Simulation summary

We ran PBE+D3 on Co2Al5 in P63/mmc and found that its longitudinal velocity of sound is 7.65 km/s, its transverse sound velocity v_t is 4.55 km/s and its Debye temp. is 632 K. When it is measured, the Debye temperature is 601 K (single crystal, calorimetric, relaxation calorimetry).